DFT results

We ran HSE06 on Nb5Cu [P4/mmm] (remark: without LO-TO splitting) and found that its highest optical phonon frequency at Γ is 232 cm-1. When ZrGeO₄ [I4₁/amd, #141] is calculated with r²SCAN (remark: without LO-TO splitting), the highest optical phonon frequency at Γ is 909 cm-1. When ZrGeO4 (I41/a) is measured, the highest zone-centre phonon is 802 cm⁻¹ (powder, Raman spectroscopy). We ran MACE-MPA-0+D3(BJ) (machine-learned potential) on Ba₂Ag₂O₂Se [Immm, #71] (remark: without LO-TO splitting) and found that its highest optical phonon frequency at Γ is 285 cm-1. When In₂Al₃As₄Sb [Imm2, #44] is calculated with PBEsol (remark: without LO-TO splitting), the highest optical phonon frequency at Γ is 353 cm-1. When Mg₂CdS₂Te [Cmc2₁, #36] is calculated with PET-OMat-S (machine-learned potential) (remark: without LO-TO splitting), the highest optical phonon frequency at Γ is 327 cm-1. We ran LDA on MoP [P6₃/mmc, #194] (biaxial ε_∥ = -2%, (0001) plane) (remark: without LO-TO splitting) and found that its highest optical phonon frequency at Γ is 482 cm-1. When unstrained MoP (P-6m2) is measured, the highest zone-centre phonon is 409 cm⁻¹ (single crystal, Raman at room temperature). When Sr₂SnGeO₆ [C2/m, #12] is calculated with MACE-MPA-0 (machine-learned potential) (remark: without LO-TO splitting), the highest optical phonon frequency at Γ is 723 cm-1. When InGa3Al2N6 [C222] (-3% biaxial strain in the (001) plane) is calculated with r²SCAN (remark: without LO-TO splitting), the highest optical phonon frequency at Γ is 748 cm-1. When NiAg₂Cu₃Sn₆ [P3m1, #156] is calculated with PET-OMat-S (machine-learned potential) (remark: without LO-TO splitting), the highest optical phonon frequency at Γ is 225 cm-1. We ran r²SCAN on RuCuAl₂ [P4/mmm, #123] (remark: without LO-TO splitting) and found that its highest optical phonon frequency at Γ is 421 cm-1. We ran MACE-MPA-0 (machine-learned potential) on V₂Ru₃ [I4/mmm, #139] (remark: without LO-TO splitting) and found that its highest optical phonon frequency at Γ is 272 cm-1. When Hg₄Zn₂S₃Te₃ [P3m1, #156] is calculated with PET-OMat-S+D3(BJ) (machine-learned potential) (remark: without LO-TO splitting), the highest optical phonon frequency at Γ is 309 cm-1. We ran PBEsol on Mg₂CdZn₂O₅ [I-4m2, #119] (remark: without LO-TO splitting) and found that its highest optical phonon frequency at Γ is 611 cm-1. We ran SevenNet-l3i5+D3(BJ) (machine-learned potential) on Sr₃Bi₂Se₄Te₂ [R-3m, #166] (remark: without LO-TO splitting) and found that its highest optical phonon frequency at Γ is 181 cm-1. We ran HSE06 on Ta₃Ni [Pm-3n, #223] (remark: without LO-TO splitting) and found that its highest optical phonon frequency at Γ is 283 cm-1. When Sr₂Ta₃O₈ [C2/m, #12] is calculated with MACE-MPA-0 (machine-learned potential) (remark: without LO-TO splitting), the highest optical phonon frequency at Γ is 608 cm-1. We ran rev-vdW-DF2 on Mo₂S₂SeTe [P3m1, #156] (remark: without LO-TO splitting) and found that its highest optical phonon frequency at Γ is 420 cm-1. When As₂S₂Se [R-3m, #166] is calculated with PET-MAD-S 1.6+D3(BJ) (machine-learned potential) (remark: without LO-TO splitting), the highest optical phonon frequency at Γ is 322 cm-1. When Sr₄ZnO₅ [I4, #79] is calculated with rigid-ion Morse (force field) (remark: without LO-TO splitting), the highest optical phonon frequency at Γ is 491 cm-1. When Ca₃Lu₃As₂PS₃ [Cm, #8] is calculated with PET-MAD-S 1.6 (machine-learned potential) (remark: without LO-TO splitting), the highest optical phonon frequency at Γ is 285 cm-1. When Ni₆PdCo [P4/mmm, #123] is calculated with MACE-MPA-0 (machine-learned potential) (remark: without LO-TO splitting), the highest optical phonon frequency at Γ is 259 cm-1. We ran SevenNet-0 (machine-learned potential) on U₂Co₃Al [P6₃/mmc, #194] (remark: without LO-TO splitting) and found that its highest optical phonon frequency at Γ is 383 cm-1. When RbKHgTe [F-43m, #216] is calculated with PET-MAD-S 1.6 (machine-learned potential) (remark: without LO-TO splitting), the highest optical phonon frequency at Γ is 99 cm-1. We ran PBEsol on Ag3NbS2Se2 [Cmm2] (remark: without LO-TO splitting) and found that its highest optical phonon frequency at Γ is 386 cm-1.